Task: estimate the r2SCAN meta-GGA result for AgAu2Sn (Pmm2) (+3.6% uniaxial strain along [010]).
Answer: calculated energy band gap 0.00 eV

Q: What does BLYP+D3 give for beta-GaSe (P63/mmc) (at 1.5 GPa)?
A: The calculated energy band gap is 0.24 eV.
Experimentally, GaSe (P63/mmc) at ambient pressure has a band gap of 2.0 eV.

Q: What does LAK give for C4PtSnTa4 (P3m1) (at 1.5 GPa)?
A: The calculated energy band gap is 0.00 eV.

Q: What does HSE06@PBE give for HfO5W (Pm) (remark: doubtful: the cell's symmetry or starting geometry may have kept it from a lower structure)?
A: The calculated energy band gap is 3.27 eV.

Task: estimate the DFT-LDA result for O2PdSr (P4/mmm).
Answer: calculated energy band gap 0.00 eV

Task: estimate the HSE06@PBE result for K3Na2Cl5 (Immm) (+1% uniaxial strain along [010], other dimensions held).
Answer: calculated energy band gap 6.37 eV

Q: What does GW (G₀W₀@LDA) give for SrTiO3 (P4mm) (at 15 GPa)?
A: The calculated energy band gap is 3.58 eV.
When SrTiO3 (cubic perovskite, Pm-3m) at ambient pressure is measured, the band gap is 3.2 eV.

Q: What does DFT (PBE) give for Sc3Al2N5 (R-3m)?
A: The calculated energy band gap is 0.48 eV.

Task: estimate the DFT (PBE) result for PbFe2O4 (Cc) (+0.75% shear strain between [010] and [001]).
Answer: calculated energy band gap 1.53 eV

Q: What does DFT-LDA give for CdMnTe2 (P4/mmm) (remark: not the ground state)?
A: The calculated energy band gap is 0.00 eV.
When CdMnTe2 (alloy, F-43m) is measured, the band gap is 2.2 eV (293 K, optical absorption edge).

Q: What does MS2 give for ordered In0.75Al0.25As (P3m1)?
A: The calculated energy band gap is 0.49 eV.

Q: What does B3PW91 give for alpha-Sn?
A: The calculated energy band gap is 0.00 eV.
Experiment gives it a band gap of 0.0 eV (α, 300 K).

Q: What does PBE+D3(BJ) give for AsGaP2Sb2 (P3m1) (on the lattice of In2GaP2As)?
A: The calculated energy band gap is 0.00 eV.

Task: estimate the DFT (PBEsol) result for FeMnNi2 (Imm2) (+0.5% biaxial strain in the (100) plane).
Answer: calculated energy band gap 0.00 eV

Q: What does HSEsol give for elpasolite F6KRb2Sc?
A: The calculated energy band gap is 8.58 eV.

Task: estimate the optB88-vdW result for antiperovskite Ca3OPb.
Answer: calculated energy band gap 0.00 eV